Formula	Symmetry	Case	Theory	Remark	Result	experimental value
cubic tantalum monoboride (TaB)	Fm-3m	(001) surface plane, film thickness 11.5 Å	PBE+SOC	-	electronic DOS in a window of about ±0.2 eV centered on the Fermi energy 0.235 states/eV per atom	-
YSc2N3	I4/mmm	-	SevenNet-l3i5 (machine-learned potential)	-	K_0 172 GPa	-
monoclinic ordered BiSbSe1.5Te1.5	C2/m	-	PBEsol+D3	doubtful: it includes the strain energy of another functional's geometry	E_form -0.3 eV per atom	-
orthorhombic chromium sulfide bromide (CrSBr)	Pmmn	-	HSE06	-	magnetic moment 1.0 μB per atom	saturation moment per atom 0.9167 μB (orthorhombic layered van der Waals, single crystal, in a saturating field, magnetization)
tetragonal CoAgAl2	P4mm	-	PBEsol	-	electronic DOS in a window of about ±0.2 eV centered on the Fermi energy 0.447 states/eV per atom; average Fermi velocity 4.461 10⁵ m/s; degree of spin polarisation around E_F -13.69 %; max. atomic spin moment m_s 0.769 Bohr magnetons	-
alpha-gallium oxide(0001) surface	-	film thickness 4.5 Å	HSE06@PBE	-	calculated E_g (direct) 3.925 eV	bulk Ga2O3 (α (corundum), R-3c): smallest direct gap 5.3 eV
tetragonal TiPdZn2	P4/mmm	-	PBEsol	-	cell length a 3.005 Å; lattice constant c 6.349 Å; density ρ 8.258 g cm⁻³; mean distance to the closest neighbouring atom 2.622 Å; min. internuclear distance 2.591 Å	-
InAl2P3	Imm2	neutral P vacancy (next to 3 Al and 1 In), 30-atom cell	RPBE	-	total magnetic moment per cell 0.995 Bohr magnetons; max. atomic spin moment m_s 0.201 Bohr magnetons	-
chromium(III) oxychloride (CrOCl)	-	selenium atom occupying a chlorine lattice site (Se_Cl) in a sheet, 25% Se substitution	HSE06	doubtful	ionization potential (IP) 6.8 eV	-
Pb2SO	Pmc21	-	rVV10	-	average bond length from S to its 4 closest atoms 2.882 Å	-
tetragonal TiNbCo6	P4/mmm	-	PBE	-	calculated electronic band gap 0.0 eV	-
IrCoAl2	Fm-3m	(110) surface, 12.4 Å film	RPBE	-	electronic DOS in a window of about ±0.2 eV centered on the Fermi energy 0.410 states/eV per atom	-
triclinic ordered Ga0.5Al0.5As	P1	zinc atom occupying a gallium lattice site (Zn_Ga) (site 2 of 2), 1 out of 8	r²SCAN	-	cell length a 4.014 Å; b-axis length 6.927 Å; lattice constant c 6.947 Å; average bond length at the dopant site (4 nearest neighbors) 2.445 Å; relative variation of the volume per atom -0.143 %	-
alpha-quartz SiO2	P3221	-	r²SCAN	-	average volume per atom 13 A^3/atom	volume 12.56 Å³/atom (diffraction)
CuPt-ordered InGaAs2	R3m	(11-20) surface, 10.4 Å film	r²SCAN	-	mean distance to the closest neighbouring atom 2.488 Å; film thickness measured between the outermost atomic centers 9.076 Å; min. internuclear distance 2.426 Å	-
rhombohedral Si3C	R3m	-	PBE+D4	-	electronic DOS in a window of about ±0.4 eV centered on the Fermi energy 0.212 states/eV per atom	-
SiGeO4	Cmmm	neutral Ge vacancy, under -2.25% of biaxial strain in the (001) plane ({001} on the underlying tetragonal axes), 24-atom cell, from the pure elements	PBEsol+D3(BJ)	doubtful: it includes the strain energy of another functional's geometry	energy of formation 11.6 eV	-
rhombohedral SnZnSe2	R3m	-	PBE+D3(BJ)	-	cell length a 3.973 Å; lattice constant c 23.43 Å	-
L12 TaCo3(111) surface	Pm-3m	film thickness 4.1 Å	PBE	doubtful: it includes the strain energy of another functional's geometry	specific surface energy 2.6 J m-2	-
silicon-I(001) surface	-	H-capped slab of thickness 4.1 Å	HSE06	-	ionization potential (IP) 6.2 eV	-
rhombohedral ordered GaTe0.5Se0.5	R3m	nanosheet, 3-layer	HSE06@PBE	-	calculated electronic band gap 1.1 eV	GaTe0.5Se0.5 (alloy, monoclinic, C2/m): band gap 1.8 eV (nanostructure, photoluminescence)
hexagonal zinc sulfide(10-10) surface	-	film thickness 13.3 Å	PBE0@PBE	-	calculated electronic band gap 4.0 eV	bulk ZnS (2H, P63mc): band gap 3.91 eV (2 K, gap at Gamma)
monoclinic ordered Mg0.5Cd0.5CuO2	Pm	-	HSE06	-	max. atomic spin moment m_s 0.762 Bohr magnetons	-
tetragonal ordered BeSe0.5S0.5	P-4m2	-	LAK	-	ω_max(Γ) of the simulation cell 653.6 1/cm; ΔH_mix relative to BeSe (F-43m) and BeS (F-43m) 18.39 meV/atom	-
rhombohedral NaAgTiWO6	R3	-	LDA (VWN)	doubtful	hole effective mass (harmonic mean over directions) 1.741 mₑ	-
trigonal Cu2GaScO4	P-3m1	neutral scandium monovacancy (V_Sc), supercell size: 32 atoms	PBEsol	-	calculated largest gap near E_F 0.699 eV; calculated gap between the highest occupied and lowest unoccupied levels 0.000 eV	-
rhombohedral ordered InGa0.5Al0.5O3	R3	neutral oxygen monovacancy (V_O) (site 1 of 2), supercell size: 40 atoms	PBE	-	mean outward displacement of first-shell atoms from the defect site -0.028 Å; maximum host-atom displacement 0.409 Å	-
tetragonal rutile vanadium dioxide(001) surface	-	film thickness 7.1 Å	PBE	-	electron work function 4.8 eV	VO2 (P21/c): work function 4.81 eV
orthorhombic NbMo	Cmmm	neutral antisite niobium on the molybdenum sublattice (Nb_Mo), 32-atom cell, Mo-rich growth conditions	r²SCAN	-	energy of formation 0.3 eV	-
orthorhombic TaW(100) surface	Cmmm	film thickness 4.8 Å	PBEsol	-	electron work function 3.8 eV	-
rhombohedral PbSnSSe(11-20) surface	R3m	film thickness 8.4 Å	revPBE	-	ionization potential (IP) 4.3 eV	-
Ti2InC MAX phase(11-20) surface	-	film thickness 6.2 Å	PBE	-	electron work function 3.1 eV	-